Simulation summary

| compound | space group | case | experiment | method | remark | result |
|---|---|---|---|---|---|---|
| AcCuSb2 | I4/mmm | - | - | r2SCAN+rVV10 | - | magnetic moment 0.00 μB per atom |
| PdPt₂Tl₃ | Cmmm, #65 | - | - | r2SCAN+rVV10 | - | enthalpy of formation -0.18 eV atom⁻¹ |
| Ti₃Sn₄Ge₂F₂₄ | P2₁/c, #14 | - | - | HSE | - | calculated energy gap 3.98 eV |
| CuTh₂PN₂ | P6₃/mmc, #194 | temperature: 300 | - | r²SCAN | - | r2SCAN-BTE phonon thermal conductivity at room temperature, maximised over all directions 10.34 W/(m·K); lowest directional κL at room temperature (r2SCAN) 4.68 W/(m·K); maximum-to-minimum directional phonon thermal conductivity ratio at room temperature from the r²SCAN functional 2.2; average lattice thermal conductivity κL at room temperature without isotope scattering (Boltzmann transport equation, r2SCAN) 8.48 W/(m·K); average frequency-normalised phonon broadening at room temperature at the r2SCAN level 1.4 %; proportion of κL due to wave-like phonon tunnelling at room temperature (Boltzmann equation, r2SCAN) 2 % |
| Cr₃Zn₂C | P4₁32, #213 | - | - | r²SCAN | - | maximum magnetic moment on an individual atom 2.46 μB; saturation magnetic polarisation Js 0.38 T; spin polarization ratio at the Fermi energy (absolute value) 26 %; magnetic energy difference ΔE = E_other − EFM (lowest-energy other order) -288 meV per magnetic atom |
| AcBiO2Se | Cm | - | - | r²SCAN | - | static dielectric constant ε0 26.1 |
| AuPb2 | Fm-3m | - | AuPb2 (I4/mcm): formation enthalpy = -9.61 kJ/mol (at 298 K, by solution calorimetry in liquid lead) | r²SCAN | - | enthalpy of formation -0.05 eV atom⁻¹ |
| OsB2 | P63/mmc | - | - | GGA-PBEsol | - | ω_log 22.4 meV; defect-free London length λL 64 nm; coherence length ξ of the defect-free superconductor 71 nm; relative width of the superconducting gap distribution on the Fermi surface 88 %; λ × mean-squared phonon energy 927 meV² |
| lanthanum sulfide chloride | P4/nmm, #129 | - | - | r2SCAN+D4 | without LO-TO splitting | highest-frequency Γ mode without LO–TO splitting 280 cm^-1 |
| ZrRuSi | P-62m | - | - | r²SCAN | - | rms Fermi velocity 4.92 10⁵ m/s; plasma frequency anisotropy ωp,max/ωp,min 3.00 |
| SrIr₃B₂ | P6/mmm, #191 | - | - | r²SCAN | - | calculated energy gap 0.00 eV |
| antimony tribromide | R3̄, #148 | - | - | r2SCAN+rVV10 | without LO-TO splitting | highest-frequency Γ mode without LO–TO splitting 221 cm^-1 |
| Lu₂N | R3̄m, #166 | - | - | r²SCAN | - | atomic volume 18.5 A^3/atom |
| Cs2U2O7 | C2/m | gap: HSE06, wavelength: 589, thickness: 500 | - | PBEsol with independent particles and HSE06's gap, at long wavelengths | - | long-wavelength refractive index (IPA) 1.95; static birefringence Δn (IPA) 0.112 |
| CsLiTeO₃ | R3m, #160 | - | - | r2SCAN, static, by perturbation theory | - | static powder SHG coefficient 1.63 pm/V; static second-harmonic d coefficient for like polarizations in the most favorable direction 2.15 pm/V |
| LiGe | P4/mmm, #123 | compare: structure | LiGe (I41/a): volume = 17.23 Å³/atom (293 K, diffraction) | RPBE | - | V0 (RPBE) 16.43 A^3/atom; RPBE formation energy -0.245 eV atom⁻¹ |
| CaHfPt₂As₂ | P6₃/mmc, #194 | - | - | r2SCAN with the coupling to phonons | - | electronic heat capacity coefficient γel (r2SCAN functional) 7.52 mJ/(mol K²) |
| BaPd₂P₂ | P4/mmm, #123 | - | - | r²SCAN | - | α_sol (flat surface) 54 %; plasmonic FOM (−Re ε/Im ε) at 633 nm 0.00; reflectance at 633 nm 32 %; daylight transmittance at a film thickness of 10 nm 52 %; ΔR between polarizations at 633 nm 11 points |
| Zr₂N | P4₂/mnm, #136 | - | - | r²SCAN | - | line resistivity at 8 nm linewidth and 300 K (square cross-section, r2SCAN) 22.3 μΩ cm |
| Mn₂PbAs₂ | P3̄m1, #164 | - | - | r2SCAN+rVV10 | - | magnetic moment 0.00 μB per atom |
| lead scandium antimonate | R3, #146 | temperature: 300, carriers: holes, doping: 19 | - | r2SCAN's bands with HSE06's correction to the gap (with spin-orbit coupling) | - | calculated Eg (with SOC) 3.92 eV |
| thallium(I) perrhenate | Pnma, #62 | - | - | r²SCAN | - | high-frequency dielectric constant 3.32; frequency of the softest optical mode at the Brillouin-zone center -15 cm^-1; top of the phonon spectrum at Γ with the LO–TO correction applied 995 cm^-1 |
| Pb₂RhF₇ | P2₁/c, #14 | - | - | r²SCAN | - | static dielectric constant ε0 18.6 |
| Na₃InSiO₅ | Pna2₁, #33 | gap: G0W0 | - | the Bethe-Salpeter equation (on r2SCAN's bands) | - | BSE-calculated electron–hole binding energy of the lowest-lying spin-singlet exciton 0.788 eV; energy offset ΔE of the lowest optically bright exciton from the lowest singlet state 546 meV; splitting between the lowest singlet and the first non-dark singlet 0.000 meV; exciton singlet–triplet splitting 52.7 meV |